## orthorhombic sodium borofluoride (001) surface, 6.9 Å film
GGA-PBEsol results
electron affinity (EA): 1.54 eV

## galena (PbS) (Fm-3m), (110) surface, 10.6 Å film
HSE results
calculated Eg^dir: 0.495 eV
measured: bulk PbS (rocksalt, Fm-3m): smallest direct gap 0.41 eV (300 K)

## MoCo₂B₄ (001) surface (Immm, orthorhombic), 12.3 Å film
r²SCAN results
WF: 5.06 eV

## ordered Sb₂S₁.₅Se₁.₅ (Pmc2₁, orthorhombic)
HSE06@PBE results
calculated energy band gap: 1.33 eV
measured: Sb2S1.5Se1.5 (alloy, Pnma): band gap 1.33 eV (nanostructure, optical absorption)